## La2TeI2 (R-3m, No. 166)
PBE+D3(BJ) results
a: 4.456 Å
unit cell dimension c: 32.58 Å
D_calc: 5.862 g/cm3
mean nearest-neighbour distance: 3.192 Å
mean spacing of neighbouring layers: 10.86 Å
observed: a = 4.51, c = 32.526 Å (X-ray powder diffraction)

## MoTiN2 (11-20) surface (P-6m2, No. 187), film thickness 5.7 Å
DFT (PBE) results
remark: doubtful: it includes the strain energy of another functional's geometry
γ_surf: 2.61 J/m²

## rocksalt HfC
SCAN results
volume per atom: 12.3 Å3/atom

## Sb4AsTe4Br (Cm, No. 8), isolated sheet, layer number N = 1
HSE06 hybrid DFT results
computed band gap: 1.08 eV

## Ge (P-3m1, No. 164), neutral O_i, 36-atom supercell, elemental reference states
DFT-LDA results
remark: doubtful: it includes the strain energy of another functional's geometry
defect formation enthalpy ΔHf: -1.81 eV

## TaAlO4 (C2/m, No. 12), N_O (site 1 of 4), 1 in every 24 substituted
r2SCAN meta-GGA results
remark: doubtful: it includes the strain energy of another functional's geometry
substitution energy: 5.15 eV

## Ti2CN (10-10) surface (R-3m, No. 166), film thickness 5.2 Å
r2SCAN meta-GGA results
E_vac − EF: 4.02 eV

## cubic perovskite NbSrO3
optB86b-vdW results
computed band gap: 0.00 eV

## FeScCl6 (R3, No. 146), isolated sheet, 2 ML
DFT (PBEsol) results
electron affinity χ: 6.64 eV

## Ge2N2O (Cmc21, No. 36), neutral V_N, 30-atom supercell, elemental reference states
MACE-MPA-0 (machine-learned potential) results
defect formation enthalpy ΔHf: 1.80 eV

## ferroelectric LiNbO3 (R3c), (11-20) surface, 10.4 Å film
DFT-LDA results
electron affinity χ: 3.87 eV
observed: LiNbO3 (R3c): electron affinity = 1.5 eV

## AlTlSe2 (I4/mcm, No. 140)
HSE03 results
computed band gap: 0.78 eV

## ordered Sn0.5GeSi1.5N4 (C2, No. 5), Ga_Si (site 2 of 2), 1 in every 6 substituted
r2SCAN meta-GGA results
a: 9.545 Å
unit-cell edge length b: 6.825 Å
unit cell dimension c: 6.746 Å
mean distance between the dopant and its 4 nearest neighbours: 1.914 Å
relative change in mean atomic volume: 2.276 %

## ordered Ta0.5Nb0.5Sb (010) surface (Imm2, No. 44), film thickness 3.7 Å
PET-OMat-S+D3(BJ) (machine-learned potential) results
γ_surf: 1.74 J/m²

## Ti3SrBa2O9 (P4mm, No. 99), neutral V_O (site 6 of 6), cell size N_atoms = 30
DFT-LDA results
mean radial displacement of the defect's first coordination shell (positive outward): 0.173 Å
largest host-atom relaxation distance: 0.215 Å

## Fe2CoNi (P4/mmm), (110) surface, 4.1 Å film
DFT-LDA results
remark: doubtful: it includes the strain energy of another functional's geometry
γ_surf: 2.69 J/m²

## Zr3HfCN3 (Amm2, No. 38)
DFT (PBE) results
D_calc: 8.563 g/cm3
mean nearest-neighbour distance: 2.286 Å
a: 3.257 Å
unit-cell edge length b: 6.536 Å
unit cell dimension c: 9.221 Å
average distance from N to its 6 nearest neighbors: 2.312 Å

## Ga2AlNP2, (010) film, about 7 Å thick (on the ordered crystal's own axes), with As for the outermost P
SCAN results
ionization energy: 5.68 eV

## SiO2 (010) surface (Cc, No. 9), film thickness 13.2 Å
HSE06@PBE results
electron affinity χ: 4.41 eV
observed: SiO2 (amorphous): electron affinity = 0.9 eV (298 K)

## VTa2 (Fmmm, No. 69)
DFT-LDA results
density of states within about 0.2 eV of the Fermi energy: 1.445 states/eV per atom
Fermi-surface average of vF: 4.072 10⁵ m/s

## BeZrB (P-6m2)
DFT (PBEsol) results
density of states within about 0.2 eV of the Fermi energy: 0.381 states/eV per atom
Fermi-surface average of vF: 5.668 10⁵ m/s

## ordered Si0.5Ge0.5 (100) surface (I-4m2, No. 119), hydrogen-terminated film, 5.9 Å thick
DFT (PBE) results
ionization energy: 4.73 eV

## ordered Ta0.25Nb0.75P (Pmm2, No. 25)
DFT (PBE) results
a: 3.336 Å
unit-cell edge length b: 3.346 Å
unit cell dimension c: 11.43 Å

## ordered Mg0.5Zn0.5Br2 (C2/m, No. 12), isolated sheet, layer number N = 1
PBE+D3(BJ) results
ionization energy: 7.12 eV

## Ta2Si (I4/mcm, No. 140), Sn_Si, 12.5% Sn doping
r2SCAN+SOC results
density of states within about 0.4 eV of the Fermi energy: 0.507 states/eV per atom

## GeSi2N4 (010) surface (P21/m, No. 11), film thickness 4.4 Å
DFT (PBE) results
electron affinity χ: 5.38 eV

## SnGe2SeTe2 (P3m1, No. 156)
DFT (PBE) results
a: 4.232 Å
unit cell dimension c: 10.91 Å

## Ni2CoMnB2 (Fmm2, No. 42)
MACE-MPA-0 (machine-learned potential) results
remark: without LO-TO splitting
highest phonon wavenumber at q = 0 (without LO–TO splitting): 500 cm^-1

## Zn2SeTe (P3m1), (11-20) surface, 6.1 Å film
PET-OMAD-S (machine-learned potential) results
γ_surf: 0.29 J/m²

## ordered Hf0.5Ti0.5N (11-20) surface (P-6m2, No. 187), film thickness 9.2 Å
DFT (PBE) results
density of states within about 0.2 eV of the Fermi energy: 0.582 states/eV per atom

## KH (Fm-3m, No. 225)
HSE06 hybrid DFT results
computed min. direct gap: 4.516 eV

## zincblende ZnS (110) surface (F-43m, No. 216), film thickness 7.6 Å
PET-OMAD-S (machine-learned potential) results
γ_surf: 0.50 J/m²